[r2SCAN+rVV10] MgHgSn2P4 (space group #82): volume = 24.9 Å³ per atom
[r2SCAN+D4] Sb3S2 (space group C2/m): volume = 27.2 Å³ per atom
[r2SCAN meta-GGA] monoclinic Ni4B3: volume = 8.3 Å³ per atom [measured: volume = 8.52 Å³/atom (diffraction)]
[HSE06 hybrid DFT] Ag16Ge7O20(PO4) (space group #1): volume = 14.7 Å³ per atom
[r2SCAN+rVV10] Ag2GeO3 (space group P212121): volume = 14.1 Å³ per atom
[r2SCAN meta-GGA] ErPaO4 (space group P4/mmm): volume = 12.6 Å³ per atom
[r2SCAN meta-GGA] CrPd5PtTe2 (space group #107): volume = 18.2 Å³ per atom
[r2SCAN meta-GGA] C6H5N3 (space group P21/m): volume = 10.9 Å³ per atom [measured: volume = 10.31 Å³/atom (120 K, diffraction)]
[r2SCAN+U] Mg4Mo3O12 (space group #62): volume = 12.2 Å³ per atom
[r2SCAN meta-GGA] Be8Al8RuSi7N24 (space group P1): volume = 9.1 Å³ per atom
[r2SCAN+rVV10] KPrF4 (space group #62): volume = 15.1 Å³ per atom [measured: volume = 15.40 Å³/atom (293 K, diffraction)]
[r2SCAN meta-GGA] Ca2Pd6Be (space group Fm-3m): volume = 16.4 Å³ per atom
[r2SCAN meta-GGA] Pd4Cu (space group #87): volume = 14.3 Å³ per atom
[optB86b-vdW] SnIrSe (space group P21/c): volume = 20.5 Å³ per atom
[HSE06+D3] BiSbTeSe2 (space group #160): volume = 27.8 Å³ per atom
[r2SCAN meta-GGA] TiIr3Al2 (space group #164): volume = 14.0 Å³ per atom
[r2SCAN meta-GGA] Co3Al3Si (space group #166): volume = 12.4 Å³ per atom
[r2SCAN+rVV10] Zr2PbN (space group #194): volume = 17.7 Å³ per atom
[r2SCAN meta-GGA] CdSiN2 (space group #26): volume = 11.8 Å³ per atom
[DFT-LDA] Zr3C2H (space group P-3m1): volume = 12.4 Å³ per atom
[r2SCAN meta-GGA] FeGaAl (space group #47): volume = 15.4 Å³ per atom
[r2SCAN meta-GGA] TbCu16Au4In3 (space group #215): volume = 14.2 Å³ per atom
[r2SCAN meta-GGA] Yb3AlO (space group #221): volume = 21.1 Å³ per atom
[r2SCAN+rVV10] ZnBeTe2 (space group #122): volume = 25.1 Å³ per atom
[HSE06+D3] CuAl5Te8 (space group P-42m): volume = 28.6 Å³ per atom
[r2SCAN+rVV10] PtSbP (space group Pbca), no spin: volume = 19.3 Å³ per atom
[r2SCAN meta-GGA] YIrGa3 (space group #62): volume = 18.6 Å³ per atom
[r2SCAN+rVV10] CsCl-type CaHg: volume = 25.9 Å³ per atom
[r2SCAN meta-GGA] ZrAl2Ge (space group I4/mmm): volume = 17.3 Å³ per atom
[r2SCAN+rVV10] Cd2SnSiAs4 (space group #82): volume = 25.8 Å³ per atom
[r2SCAN+U] K2Na4Fe2O5 (space group #136): volume = 16.1 Å³ per atom
[r2SCAN meta-GGA] neodymium ferrite perovskite: volume = 11.9 Å³ per atom [measured: volume = 11.82 Å³/atom (293 K, diffraction)]